Simulation summary

r²SCAN predicts that Sn2Zr (Cmcm) has a V/N of 23 Å³ per atom.
PET-MAD-S 1.6 (machine-learned potential) gives GaNaAs (C2/m) a V/N of 23 Å³ per atom.
GGA-PBEsol gives Pb3SnS3Se (Pmmm) a V/N of 26 Å³ per atom.
vdW-DF-C09 gives Pb2MgSe3 (P-3m1) a V/N of 26 Å³ per atom.
rVV10 predicts that GaIn3Se2S2 (R3m) (under uniaxial strain of -1.5% in the [11-20] direction) has a V/N of 27 Å³ per atom.
Experimentally, unstrained BeO (P63mc) has a volume of 6.90 Å³/atom (diffraction). r²SCAN gives wurtzite BeO ((10-10) biaxial strain, ε = +2%) a V/N of 7 Å³ per atom.
vdW-DF-cx gives OsVLiSi (F-43m) a V/N of 13 Å³ per atom.
r2SCAN+rVV10 gives Pt4FeMnTi2 (Cmmm) a V/N of 15 Å³ per atom.
BEEF-vdW gives AuPd (R-3m) a V/N of 17 Å³ per atom.
r²SCAN predicts that WAl6O12 (R-3) (P = 6 GPa) has a V/N of 9 Å³ per atom.
PET-MAD-S 1.6 (machine-learned potential) gives ordered Sr0.5Ca0.5Cl2 (Cmmm) a V/N of 31 Å³ per atom.
GGA-PBEsol predicts that TlLi2NO4 (I-42m) has a V/N of 11 Å³ per atom.
mBEEF gives ZnCuLa2 (Pmm2) a V/N of 24 Å³ per atom.
HSE predicts that Nb3Li2NaO6 (Cm) has a V/N of 10 Å³ per atom.
r²SCAN gives CaSr2BaO4 (Cmmm) a V/N of 17 Å³ per atom.
PET-OMat-S (machine-learned potential) predicts that Sn3HfO8 (I-42m) has a V/N of 12 Å³ per atom.
vdW-DF2 gives MgCdS2 (I41/amd) a V/N of 21 Å³ per atom.
MS2 gives LiTaOsSn (F-43m) a V/N of 16 Å³ per atom.
HSE gives ordered In0.25Al0.75As (Pmm2) a V/N of 24 Å³ per atom.
PET-OMAD-S (machine-learned potential) predicts that Nb4C2SiSn (P-6m2) has a V/N of 15 Å³ per atom.
PET-OMAD-S (machine-learned potential) gives Ru2CuAl3 (Cmmm) (at 5 GPa) a V/N of 13 Å³ per atom.
SevenNet-l3i5 (machine-learned potential) gives Zr3Ag2PdAl3 (P-62m) a V/N of 19 Å³ per atom.
As measured, unstrained AlN (P63mc) has a volume of 10.43 Å³/atom (diffraction). MEAM (force field) predicts that AlN (F-43m) (-0.75% uniaxial strain along [111]) has a V/N of 10 Å³ per atom.
HSE gives ZrAlCN (R3m) a V/N of 11 Å³ per atom.
r²SCAN gives GaAgPdPt (Cmm2) a V/N of 15 Å³ per atom.
PET-OMat-S (machine-learned potential) gives CrAs2 (C2/m) a V/N of 15 Å³ per atom.
GGA-PBEsol gives AlY3N4 (R3m) a V/N of 16 Å³ per atom.
HSE predicts that PtBaNa2O4 (I-4m2) has a V/N of 15 Å³ per atom.
GGA-PBEsol predicts that WBaSe4 (I41/amd) has a V/N of 35 Å³ per atom.
GGA-PBEsol predicts that SnGaSr2 (Amm2) has a V/N of 32 Å³ per atom.
r²SCAN predicts that CdAg2SiS4 (Pmn21) ((010) biaxial strain, ε = -0.8%) has a V/N of 22 Å³ per atom.
GGA-PBEsol gives Cd5Mg2STe6 (R3m) ((0001) biaxial strain, ε = -1.2%) a V/N of 32 Å³ per atom.